ZnSbInS4 (space group Imma) by DFT (PBEsol) → cell volume per atom 22.2 Å3/atom
In₃Ni₂ (space group Immm, no. 71) by DFT (PBEsol) → cell volume per atom 17.7 Å3/atom [experiment: In3Ni2 (P-3m1): volume = 17.65 Å³/atom (diffraction)]
Hg2Zn2Se3Te (space group Cm), +2.4% biaxial strain in the (001) plane by DFT (r2SCAN) → cell volume per atom 27.9 Å3/atom
cuprous nitride (Cu₃N) (space group Pm3̄m, no. 221), biaxially strained by +1.5% in the (001) plane by DFT (PBEsol) → cell volume per atom 13.7 Å3/atom [experiment: unstrained Cu3N (Pm-3m): volume = 13.87 Å³/atom (diffraction)]
B2 rhodium aluminide, biaxially strained by +1% in the (111) plane by SCAN → cell volume per atom 13.1 Å3/atom
Si₄GeSn₃ (space group Cm, no. 8), uniaxial strain ε = -2% along [100] by SevenNet-l3i5 (machine-learned potential) → cell volume per atom 25.7 Å3/atom
Zr₂AgAl (space group P4/mmm, no. 123), uniaxial strain ε = +1.5% along [110] by PET-OMAD-S (machine-learned potential) → cell volume per atom 19.0 Å3/atom
ZrNbN₂ (space group P4/mmm, no. 123) by DFT (r2SCAN) → cell volume per atom 11.4 Å3/atom
lithium hydride (LiH) (space group R3m, no. 160), biaxially strained by -3% in the (0001) plane by BEEF-vdW → cell volume per atom 7.6 Å3/atom [experiment: unstrained LiH (Fm-3m): volume = 8.16 Å³/atom (diffraction)]
ScRbO₂ (space group P6₃/mmc, no. 194) by r²SCAN+D3(BJ)-ATM → cell volume per atom 16.3 Å3/atom [experiment: volume = 14.63 Å³/atom (diffraction)]
Ti₄Rh₃Au₅ (space group C2/m, no. 12) by DFT (PBEsol) → cell volume per atom 15.5 Å3/atom
FeAl3 (space group P42/mnm) by DFT (r2SCAN) → cell volume per atom 15.2 Å3/atom
In₃AlS₆ (space group Cm, no. 8), at 6 GPa by HSE06+D3 → cell volume per atom 20.1 Å3/atom
Sc₃NbO (space group Pm3̄m, no. 221) by r²SCAN+D3(BJ) → cell volume per atom 17.0 Å3/atom
Y₂Tl₂SSe₃ (space group P3m1, no. 156) by DFT (r2SCAN) → cell volume per atom 28.4 Å3/atom
Ta₂WVC₂ (space group Pm, no. 6) by DFT (PBEsol) → cell volume per atom 12.6 Å3/atom
BeLiVO₄ (space group I4̄, no. 82), biaxially strained by +1.5% in the (100) plane by DFT (r2SCAN) → cell volume per atom 11.2 Å3/atom
Cd₃ZnO₄ (space group P4̄3m, no. 215) by DFT (PBEsol) → cell volume per atom 14.9 Å3/atom
Hg₂PCl₂ (space group C2/m, no. 12) by DFT (PBEsol) → cell volume per atom 23.4 Å3/atom
MgCu₂PbTe₄ (space group I4̄2m, no. 121) by r²SCAN+rVV10 → cell volume per atom 30.3 Å3/atom
HgZn₃STe₃ (space group P3m1, no. 156), biaxially strained by +1.6% in the (101̄0) plane by revPBE0 → cell volume per atom 29.3 Å3/atom
Ag₂HPS₄ (space group P1, no. 1) by DFT (r2SCAN) → cell volume per atom 19.9 Å3/atom
In₃AlAs₃Sb (space group R3m, no. 160) by DFT (LDA) → cell volume per atom 27.8 Å3/atom
InBiO₄ (space group Cmmm, no. 65), biaxially strained by -0.75% in the (001) plane by DFT (LDA) → cell volume per atom 13.0 Å3/atom
NbRuIrCo (space group Pmmm) by PET-OMat-S (machine-learned potential) → cell volume per atom 14.1 Å3/atom
Cs₂RuBr₅Cl (space group I4mm, no. 107) by MACE-MPA-0 (machine-learned potential) → cell volume per atom 36.6 Å3/atom
Mg₂PN₃ (space group Cmc2₁, no. 36), biaxially strained by -2% in the (100) plane by TM → cell volume per atom 10.5 Å3/atom [experiment: unstrained Mg2PN3 (Cmc21): volume = 10.87 Å³/atom (diffraction)]
Sc₃In₃YN₇ (space group R3m, no. 160) by PET-OMAD-S (machine-learned potential) → cell volume per atom 12.2 Å3/atom
NbV5 (space group P-3m1) by DFT (r2SCAN) → cell volume per atom 14.1 Å3/atom
zinc-blende aluminum antimonide by WC → cell volume per atom 29.5 Å3/atom [experiment: volume = 28.86 Å³/atom (diffraction)]
In₃NAs₂ (space group P3m1, no. 156), biaxially strained by +2% in the (101̄0) plane by DFT (LDA) → cell volume per atom 23.6 Å3/atom
CoNi₂Cu (space group R3̄m, no. 166) by DFT (PBEsol) → cell volume per atom 10.6 Å3/atom